First-principles data

CdCo3Al2 (space group P4/mmm, tetragonal) by GGA-PBEsol → elastic stiffness constant C33 233.9 GPa, elastic stiffness constant C44 127.3 GPa, directionally averaged bare plasma frequency 3.719 eV, ω_p (basal plane) 3.903 eV, c-axis Drude plasma frequency 3.319 eV, (ρλ)_avg over directions 14.63 10⁻¹⁶ Ω m²
SrLaAg2Sb2 (space group P-3m1, trigonal) by GGA-PBEsol → atomic volume 27 Å³/atom
Sb3AlN3P (space group P3m1, trigonal), cell parameters taken from In3AlN3P by MN15-L → calculated band-gap energy 0.0 eV
Sb2Se2Te (space group Cm, monoclinic) by HSE06+D3(BJ) → atomic volume 27 Å³/atom; vs measured: Sb2Se2Te (R3m): volume = 28.79 Å³/atom (diffraction)
ordered Cd0.2Hg0.8Se0.2Te0.8 (space group R3m, rhombohedral), biaxial ε_∥ = +3%, (11-20) plane by GGA-PBEsol → min. optical phonon freq. at Γ (imag. as negative) 17.98 1/cm
ZnAsTe (space group Pmn21) by GGA-PBEsol (remark: without LO-TO splitting) → highest-frequency Γ mode without LO–TO splitting 228 1/cm
ordered MgBiS2I0.5Br0.5 (space group Cm, monoclinic) by r²SCAN (remark: doubtful) → harmonic mean of the directional hole effective masses 0.985 m0
RuNiCuAl2 (space group I4mm, tetragonal), +2.4% uniaxial deformation along [110] by HSE → calculated band-gap energy 0.0 eV
Nb3Pd (space group Pm-3n, cubic) by GGA-PBEsol → K_0 203 GPa
Y3ScC2Se2 (space group P3m1, trigonal) by GGA-PBEsol (remark: without LO-TO splitting) → highest-frequency Γ mode without LO–TO splitting 530 1/cm
YRu2GeAs (space group I4mm, tetragonal) by MACE-MPA-0 (machine-learned potential) → K_0 137 GPa
Ac2O3 (actinium oxide) (space group P-3m1, trigonal), at 8 gigapascals by PET-OMat-S+D3(BJ) (machine-learned potential) (remark: without LO-TO splitting) → highest-frequency Γ mode without LO–TO splitting 455 1/cm
ScZnRhO4 (space group Imma, orthorhombic), biaxial ε_∥ = -0.75%, (100) plane by LDA+U → calculated smallest direct gap 0.617 eV
C54 TiGe2 (space group Fddd), +0.5% biaxial strain in the (001) plane by HSE → calculated band-gap energy 0.0 eV; vs measured: unstrained TiGe2 (Fddd): band gap = 0 eV (metallic, no gap)
pyrochlore Lu2V2O7, +1.2% uniaxial deformation along [110] by GGA-PBEsol → min. optical phonon freq. at Γ (imag. as negative) -317.7 1/cm
ordered In0.4Ga0.4Al0.2As (space group I-4m2, tetragonal), cell parameters taken from In2Ga2AlSb5 by r²SCAN (remark: without LO-TO splitting) → highest-frequency Γ mode without LO–TO splitting 289 1/cm
K3Zn2F7 (space group I4/mmm, tetragonal), biaxial ε_∥ = +0.8%, (100) plane by GGA-PBEsol → strain energy 0.640 meV per atom, mean biaxial stress (tension positive) 0.871 GPa
ordered Na0.5Li0.5ScSe2 (space group I-4, tetragonal) by r²SCAN → mass per unit volume 3.164 g/cm^3, mean NN distance 2.610 angstrom, unit cell dimension a 6.285 angstrom, unit-cell parameter c 11.58 angstrom, average distance from the Sc site to its 4 nearest neighbors 2.566 angstrom
Sn3S4Te2 (space group P3m1, trigonal) by rVV10 → min. optical phonon freq. at Γ (imag. as negative) 17.35 1/cm
LuTaP2 (space group P6_3/mmc, hexagonal) by SevenNet-0 (machine-learned potential) → ΔE_f -1.0 eV/atom
Ba6S5Te (space group C2/m, monoclinic), +2.25% [001]/[010] shear strain by GGA-PBEsol → strain energy 1.281 meV per atom, shearing stress (τ) 0.547 GPa
palmierite-type strontium orthovanadate, biaxial ε_∥ = -3.6%, (0001) plane by r²SCAN → strain energy 17.44 meV per atom, mean biaxial stress (tension positive) -5.884 GPa
Cs2NaInCl6 (space group Fm-3m) by r²SCAN → atomic volume 30 Å³/atom
chalcopyrite-type zinc silicon phosphide, (100) in-plane biaxial strain of +2%, no out-of-plane cell relaxation by PET-OMAD-S (machine-learned potential) → strain energy 9.198 meV per atom, mean biaxial stress (tension positive) 3.759 GPa